Q: What does r²SCAN give for HfMnIr2 (space group Pmmm)?
A: The average volume per atom is 15.7 Å3/atom.

Task: estimate the r²SCAN result for Sr5Ga2Sb (space group I4/mcm).
Answer: average volume per atom 35.1 Å3/atom

Q: What does r2SCAN+rVV10 give for Ba2CrThTe7 (space group Pnma)?
A: The average volume per atom is 33.9 Å3/atom.

Q: What does r2SCAN+rVV10 give for Ba(OH)At (space group Pnma)?
A: The average volume per atom is 25.9 Å3/atom.

Q: What does r²SCAN give for Pd4Cu3Ge (space group I4/mmm)?
A: The average volume per atom is 13.5 Å3/atom.

Task: estimate the r2SCAN+rVV10 result for ScBr4 (space group C2/m).
Answer: average volume per atom 35.7 Å3/atom

Q: What does r2SCAN+U give for K3Sc3MoO8 (space group C2/m)?
A: The average volume per atom is 14.4 Å3/atom.

Q: What does r2SCAN+rVV10 give for C11H9Cl2N3O5 (space group P-1)?
A: The average volume per atom is 10.6 Å3/atom.

Task: estimate the r²SCAN result for V2MoMnB4 (space group Pmm2).
Answer: average volume per atom 9.2 Å3/atom

Experiment gives SrPb3 (P4/mmm) a volume of 30.84 Å³/atom (diffraction).
Task: estimate the r²SCAN result for SrPb3 (space group Pm-3m).
Answer: average volume per atom 31.3 Å3/atom

Task: estimate the r²SCAN result for FrMgInF6 (space group Imma).
Answer: average volume per atom 17.0 Å3/atom

Q: What does r2SCAN+rVV10 give for Ca2Rh (space group I4/mmm)?
A: The average volume per atom is 26.5 Å3/atom.

Q: What does r²SCAN give for ScTi2NiIr2Al3 (space group Amm2)?
A: The average volume per atom is 15.2 Å3/atom.

Q: What does r²SCAN give for CuMgZn2Se4 (space group I-42m)?
A: The average volume per atom is 23.0 Å3/atom.

Task: estimate the r2SCAN+rVV10 result for Tl3AgAu2Cl9 (space group P-3m1).
Answer: average volume per atom 25.4 Å3/atom

Q: What does r2SCAN+rVV10 give for C12H11Fe2NO8S2 (space group P-1)?
A: The average volume per atom is 11.6 Å3/atom.

Task: estimate the r²SCAN result for BaGaIrO6 (space group P312).
Answer: average volume per atom 14.8 Å3/atom

Task: estimate the r²SCAN result for Y3Ru2Sn7 (space group Cmmm).
Answer: average volume per atom 24.3 Å3/atom

Q: What does r2SCAN+U give for KPuV2O8 (space group C2/m)?
A: The average volume per atom is 17.4 Å3/atom.

Q: What does r²SCAN give for Na4Pa3NpN8 (space group R-3m)?
A: The average volume per atom is 15.4 Å3/atom.

Task: estimate the r2SCAN+rVV10 result for Ag2GaGeSe4 (space group I-4).
Answer: average volume per atom 25.6 Å3/atom

Q: What does r²SCAN give for RbCuS4 (space group P212121)?
A: The average volume per atom is 24.6 Å3/atom.

Task: estimate the r²SCAN result for LaMgZn11 (space group C2/m).
Answer: average volume per atom 16.3 Å3/atom

Q: What does r²SCAN give for Rh3Pt3B2 (space group Cmcm)?
A: The average volume per atom is 12.9 Å3/atom.

Task: estimate the r2SCAN+U result for BaCaNiF7 (space group P21/c).
Answer: average volume per atom 13.9 Å3/atom

Task: estimate the r²SCAN result for Ti3ZnAl2 (space group P4/mmm).
Answer: average volume per atom 15.9 Å3/atom

Task: estimate the r²SCAN result for Ta4WS8 (space group P63/mmc).
Answer: average volume per atom 18.1 Å3/atom

Q: What does r²SCAN give for Sr2Rh5As4 (space group Fmmm)?
A: The average volume per atom is 19.1 Å3/atom.

Task: estimate the r2SCAN+rVV10 result for CsTl2ZrBr8 (space group P2/m).
Answer: average volume per atom 33.0 Å3/atom

As measured, DyNiGe2 (Immm) has a volume of 18.22 Å³/atom (293 K, diffraction).
Q: What does r²SCAN give for DyNiGe2 (space group Immm)?
A: The average volume per atom is 17.4 Å3/atom.

Q: What does r²SCAN give for CaMgF4 (space group Cmc21)?
A: The average volume per atom is 12.3 Å3/atom.

Q: What does r²SCAN give for La2Ni3RhP4 (space group P-4m2)?
A: The average volume per atom is 15.8 Å3/atom.